Computed values

r2SCAN+rVV10 run on ordered In0.5Al0.5PS4 [P222, #16] finished: volume = 27.1 Å³/atom
DFT-r2SCAN run on Ti2Pd8As [Immm] finished: volume = 15.4 Å³/atom
DFT-r2SCAN run on sodium magnesium cobalt hydride (NaMgCoH6) [F-43m, #216] finished: volume = 7.8 Å³/atom
r2SCAN+rVV10 run on cesium sulfide (CsS3) [P-1, #2] finished: volume = 31.5 Å³/atom [experiment: volume 30.64 Å³/atom (diffraction)]
r2SCAN+rVV10 run on SeAtCl [P1, #1] finished: volume = 38.5 Å³/atom
DFT-r2SCAN run on intermetallic Sc5NiAl4 [P4/mmm, #123] finished: volume = 18.5 Å³/atom
DFT-r2SCAN run on intermetallic Pt3Cu2Zn [P-3m1, #164] finished: volume = 13.6 Å³/atom
DFT-r2SCAN run on Sr6ZnIn [I4/mmm] finished: volume = 43.6 Å³/atom
r2SCAN+rVV10 run on MnS5F [P1, #1] finished: volume = 20.5 Å³/atom
r2SCAN+rVV10 run on lanthanum bismuth arsenide (La2BiAs3) [Imm2, #44] finished: volume = 29.0 Å³/atom
DFT-r2SCAN run on CuMnGaS3 [Cm] finished: volume = 19.5 Å³/atom
DFT-r2SCAN run on intermetallic Ni2RhIr [I-4m2, #119] finished: volume = 12.3 Å³/atom
r2SCAN+rVV10 run on SrZnSb [C2/m] finished: volume = 29.1 Å³/atom
DFT-r2SCAN run on intermetallic LaRuSn [Pnma, #62] finished: volume = 23.3 Å³/atom
r2SCAN+rVV10 run on CoInTiTe3 [P21/m] finished: volume = 26.1 Å³/atom
DFT-r2SCAN run on intermetallic Ca3RhZn [Pmmn, #59] finished: volume = 26.5 Å³/atom